Computed values

crystal  symmetry  system  experiment  theory  remark  result
zb-GaN:Zn,Si with Zn on 12.5% and Si on 12.5% of cation sites  -  zero external stress, random alloy modelled by one Ga₃₆Zn₆Si₆N₄₈ SQS  -  r2SCAN+rVV10  not checked against measurements  lattice parameter a 4.456 angstrom
cubic rocksalt (B1) AlN with zinc and zirconium substituting 4.17% and 4.17% of the cations, respectively  -  zero external stress, random alloy modelled by one Al₄₄Zn₂Zr₂N₄₈ SQS  -  DFT-LDA  not checked against measurements  lattice parameter a 4.057 angstrom
potarite (PdHg)  P4/mmm  -  a = 3.02, c = 3.706 Å (potarite, tetragonal)  DFT (r2SCAN)  -  lattice parameter a 3.049 angstrom; cell parameter along the c axis 3.764 angstrom
rock salt AlN with Mg on 25% of the cation sites and Hf on 25% of the cation sites  -  stress-free, one quasi-random Al24Mg12Hf12N48 cell  -  DFT (r2SCAN)  not checked against measurements  lattice parameter a 4.279 angstrom
Pca2_1 Hf₀.₅Zr₀.₅O₂:(Al,Ce) with 6.25% Al and 3.12% Ce on the cation sublattice and 1.56% charge-compensating V_O on the O sublattice  -  zero external stress, random alloy modelled by one Zr₁₅Hf₁₄Al₂CeO₆₃ SQS  -  DFT-LDA  not checked against measurements  lattice parameter a 5.191 angstrom; b-axis lattice parameter 4.991 angstrom; cell parameter c 5.003 angstrom
polar orthorhombic (Pca21) ZrO₂ with La on 6.25% of the cation sites and compensating vacancies on 1.56% of the O sites, with the dopants filling adjacent cation planes in turn, normal to the polar phase's b axis  -  relaxed lattice, Zr₃₀La₂O₆₃ simulation cell  -  DFT-LDA  not checked against measurements  lattice parameter a 5.239 angstrom; b-axis lattice parameter 5.044 angstrom; cell parameter c 5.072 angstrom
planar-constrained hexagonal h-Al₀.₆₇Sc₀.₃₃N doped with Hf on 18.8% of cation sites and charge-balanced by 6.25% cation vacancies  -  zero external stress, random alloy modelled by one Al₂₀Sc₁₆Hf₉N₄₈ SQS  -  DFT (PBEsol)  not checked against measurements  lattice parameter a 3.529 angstrom; cell parameter c 4.378 angstrom
In/Ta co-substituted Pca2₁ ZrO₂ (In on 6.25% of cation sites, Ta on 6.25% of cation sites)  -  zero external stress, random alloy modelled by one Zr₂₈In₂Ta₂O₆₄ SQS  -  hybrid DFT (HSE06)  not checked against measurements  lattice parameter a 5.271 angstrom; b-axis lattice parameter 5.049 angstrom; cell parameter c 5.081 angstrom
LaAlO₃ with the perovskite structure  -  (111)-oriented film under 0% biaxial strain, space group C2/c, pseudocubic setting with a ≤ b ≤ c  -  r2SCAN+rVV10  not checked against measurements; its symmetry isn't settled  lattice parameter a 3.775 angstrom; unit cell parameter b 3.784 angstrom; unit-cell edge length c 3.785 angstrom; Vf.u. 54.08 Å³; average cation–anion–cation bond angle between linked octahedra 171.0 deg; maximum deviation from 90° of the angles between lattice vectors 0.1 deg
cubic rocksalt (B1) AlN with zinc and vanadium substituting 8.33% and 4.17% of the cations, respectively  -  zero external stress, random alloy modelled by one Al₄₂Zn₄V₂N₄₈ SQS  -  DFT (r2SCAN)  not checked against measurements  lattice parameter a 4.072 angstrom
yttrium-doped wurtzite AlN (33.3% of cation sites)  -  (0001)-oriented film at +3% biaxial strain, single Al₃₂Y₁₆N₄₈ special quasirandom structure  -  DFT (r2SCAN)  not checked against measurements  lattice parameter a 3.451 angstrom; cell parameter c 5.020 angstrom
Ge/Ti co-substituted Pca2₁ ZrO₂ (Ge on 3.12% of cation sites, Ti on 3.12% of cation sites)  -  zero external stress, random alloy modelled by one Zr₃₀GeTiO₆₄ SQS  -  DFT (r2SCAN)  not checked against measurements  lattice parameter a 5.305 angstrom; b-axis lattice parameter 5.055 angstrom; cell parameter c 5.083 angstrom
indium-doped wurtzite AlN (41.7% of cation sites)  -  zero external stress, random alloy modelled by one Al₂₈In₂₀N₄₈ SQS  -  DFT-LDA  not checked against measurements  lattice parameter a 3.253 angstrom; cell parameter c 5.257 angstrom
rutile TiO2 with 2 Ga for Ti and 1 O vacancy in 8 formula units  -  lowest arrangement found, (001) film at -2% biaxial strain, space group P1, the ideal rutile cell's axes a ≤ b  -  DFT (PBEsol)  not checked against measurements  lattice parameter a 4.501 angstrom; unit cell parameter b 4.505 angstrom; unit-cell edge length c 3.012 angstrom; Vf.u. 30.52 Å³; maximum deviation from 90° of the angles between lattice vectors 1.9 deg
HfO₂:Ce (Pca2₁, Ce on 6.25% of cation sites)  -  (001)-oriented film at +1% biaxial strain, single Hf₃₀Ce₂O₆₄ special quasirandom structure  -  DFT-LDA  not checked against measurements  lattice parameter a 5.252 angstrom; b-axis lattice parameter 5.056 angstrom; cell parameter c 4.992 angstrom
wurtzite Al0.67Sc0.33N with P on 4.17% of the anion sites  -  stress-free, one quasi-random Al32Sc16P2N46 cell  -  DFT-LDA  not checked against measurements  lattice parameter a 3.266 angstrom; cell parameter c 4.995 angstrom
9R Li  R-3m  -  a = 3.101, c = 22.765 Å (9-layer polytype, polycrystal, 20 K, neutron powder diffraction by Berliner et al.)  RPBE  -  lattice parameter a 3.0987 angstrom; cell parameter along the c axis 22.7807 angstrom
zb-AlN:Be,Hf with Be on 4.17% and Hf on 4.17% of cation sites  -  zero external stress, random alloy modelled by one Al₄₄Be₂Hf₂N₄₈ SQS  -  r2SCAN+rVV10  not checked against measurements  lattice parameter a 4.377 angstrom
AlN with dual cation substitution by Zn (8.33%) and Si (8.33%) in the layered-hexagonal (h-BN-type) phase, layers held planar  -  in-plane cell vectors of the wurtzite phase's (0001) plane scaled by +1% biaxial strain, one special quasi-random Al₄₀Zn₄Si₄N₄₈ cell  -  DFT (r2SCAN)  not checked against measurements  lattice parameter a 3.136 angstrom; cell parameter c 4.418 angstrom
polar orthorhombic (Pca21) HfO2  -  (101) film at +1% biaxial strain  -  DFT (r2SCAN)  not checked against measurements  lattice parameter a 5.251 angstrom; b-axis lattice parameter 5.080 angstrom; cell parameter c 5.063 angstrom
Al/Ta co-substituted Pca2₁ Hf₀.₅Zr₀.₅O₂ (Al on 6.25% of cation sites, Ta on 6.25% of cation sites)  -  zero external stress, random alloy modelled by one Hf₁₄Zr₁₄Al₂Ta₂O₆₄ SQS  -  hybrid DFT (HSE06)  not checked against measurements  lattice parameter a 5.267 angstrom; b-axis lattice parameter 5.004 angstrom; cell parameter c 5.047 angstrom
calcium- and zirconium-codoped wurtzite AlN, with 16.7% and 16.7% of cation sites occupied, respectively  -  zero external stress, random alloy modelled by one Al₃₂Ca₈Zr₈N₄₈ SQS  -  r2SCAN+rVV10  not checked against measurements  lattice parameter a 3.306 angstrom; cell parameter c 5.147 angstrom
magnesium- and titanium-codoped wurtzite AlN, with 16.7% and 16.7% of cation sites occupied, respectively  -  (0001)-oriented film at +3% biaxial strain, single Al₃₂Mg₈Ti₈N₄₈ special quasirandom structure  -  DFT-LDA  not checked against measurements  lattice parameter a 3.263 angstrom; cell parameter c 4.755 angstrom
Ruddlesden-Popper Ba2ZrO4  -  stress-free, space group P42/ncm, the ideal Ruddlesden-Popper cell's axes a ≤ b  -  DFT-LDA  this method missed its lab check; functionals give different space groups  lattice parameter a 4.141 angstrom; unit cell parameter b 4.141 angstrom; unit-cell edge length c 13.208 angstrom; Vf.u. 113.25 Å³